Calculated properties

triclinic Br4 Ga1 Hg1 in P-1, at 3 GPa | B1WC | calculated Eg^dir 3.429 eV
tetragonal Ag1 Ga1 W1 in P4/nmm | r2SCAN+SOC | density of states within about 0.2 eV of the Fermi energy 0.292 states/eV per atom
CaAuGa6 in P4/mmm | r2SCAN | calculated band gap 0.00 eV
hexagonal Cu1 Ir1 Si2 Zn4 in P-6m2 | PBEsol | lowest zone-centre optic mode frequency (negative when imaginary) 64.29 1/cm
rhombohedral As1 Ga1 In4 Sb4 in R3m | PET-OMat-S (machine-learned potential) (remark: metallic, and in good metals electrons carry most of the heat; the lattice part leaves out scattering by electrons, so may be too high) | lowest zone-centre optic mode frequency (negative when imaginary) 21.47 1/cm | Tr(κL)/3 at 300 K 7.621 W/m·K | κph(300 K) perpendicular to the c axis 8.051 W/m·K | directionally averaged lattice thermal conductivity at 300 K without isotope scattering 7.652 W/m·K
trigonal Ca2 Pb1 Se3 in P-3m1 | WC | harmonic average of the effective mass of holes over crystal directions 0.320 m0
Ba3CaH4N4 in I4mm | PBEsol+D3 | mean atomic volume 15.4 A^3/atom
rhombohedral Nb1 Pd1 S2 in R-3m | HSE06 | calculated band gap 0.00 eV
triclinic Br1 Cu1 I5 Na2 Y1 in P1 | PBEsol | lowest zone-centre optic mode frequency (negative when imaginary) 28.29 1/cm | ⟨ε∞⟩ 4.074 | long-wavelength index of refraction (isotropic average) 2.018
Mg4ZnSe5 in R3m, at 6 GPa | BLYP | mean atomic volume 24.4 A^3/atom
tetragonal molybdenum dioxide | PBEsol | lowest zone-centre optic mode frequency (negative when imaginary) 146.0 1/cm
orthorhombic Ag3 Hf2 Ti1 Zr6 in Cmmm, +3% equibiaxial strain in (001), other strain components zero | HSE06 | calculated band gap 0.00 eV
Ag2HgGeSe3Te in Cm, at 1 GPa | HSE06 | calculated band gap 0.48 eV
VCrPt4 in Pmmm | r2SCAN (remark: doubtful) | mean atomic volume 14.6 A^3/atom
monoclinic Ba4 Bi3 P1 Zn2 in Cm | HSE06 | crystallographic density Dx 6.234 g/cc | mean nearest-neighbour distance 2.962 Å | lattice parameter a 15.59 Å | unit-cell parameter b 6.962 Å | c lattice constant 7.265 Å | β angle of the conventional unit cell 115.4 deg
Fr3OBr in P63/mmc | HLE17 | calculated band gap 2.28 eV
cubic Al4 Sc1 Zr1 in F-43m, with the lattice vectors of ScZrGa4 | HSE06 | density of states within about 0.2 eV of the Fermi energy 0.280 states/eV per atom
monoclinic K1 Na2 Rb1 S3 Se1 Zr1 in Cm | vdW-DF3-opt1 (remark: doubtful) | harmonic average of the effective mass of holes over crystal directions 3.921 m0
orthorhombic Be2 S3 Te1 Zn2 in Amm2, at 4 GPa | PBEsol | static k value 8.9
tetragonal Se2 Ta3 in I4/mmm | HSE06 | density of states within about 0.4 eV of the Fermi energy 0.405 states/eV per atom
α-sodium aluminate in R-3m | GAM | mean atomic volume 9.8 A^3/atom
rhombohedral tungsten hexachloride (WCl6) in R-3 | revM11 | calculated Eg^dir 7.847 eV
GdCuMnGe2 in I-4m2, -3.6% biaxial strain in the (100) plane, other dimensions held | PBEsol (remark: without LO-TO splitting) | highest phonon wavenumber at q = 0 (without LO–TO splitting) 303 1/cm
tetragonal In2 La1 Zn1 in P4/mmm | PBEsol | calculated band gap 0.00 eV
MnNiO2 in Cmmm | SevenNet-0 (machine-learned potential) | maximum phonon frequency at Γ (simulation cell) 425.5 1/cm
MgCu2B2 in I4/mmm | PBEsol | stiffness matrix element C33 259.1 GPa | stiffness matrix element C44 80.26 GPa | ħω_p (directional average) 5.350 eV | in-plane Drude plasma frequency 5.192 eV | unscreened plasma frequency along c 5.652 eV | bulk resistivity × MFP, directional mean 10.37 10⁻¹⁶ Ω m²
tetragonal C1 Fe1 Mg1 Ni2 in P4/mmm, [100] axis strained uniaxially by -1.5% | MACE-MPA-0 (machine-learned potential) | lowest zone-centre optic mode frequency (negative when imaginary) 100.2 1/cm
tetragonal Ga6 Sr1 in P4/mmm | PET-MAD-S 1.6 (machine-learned potential) | stiffness matrix element C44 19.61 GPa | νH 0.279 | polycrystalline longitudinal sound velocity 3.960 km/s | transverse elastic wave velocity in the polycrystal 2.192 km/s | ΘD (elastic) 264.4 K
Sr2GaNbO6 in I4/m | PBEsol | calculated Eg^dir 3.536 eV [measured: band gap 3.8 eV (powder, diffuse reflectance)]
Ta2Nb3 in Fmmm | LDA | formation energy from the elements 0.00 eV/atom
YSeCl in F-43m | r2SCAN | formation energy from the elements -2.25 eV/atom
tetragonal Ni1 Rh2 Ti3 in P4/mmm | WC | density of states within about 0.2 eV of the Fermi energy 1.280 states/eV per atom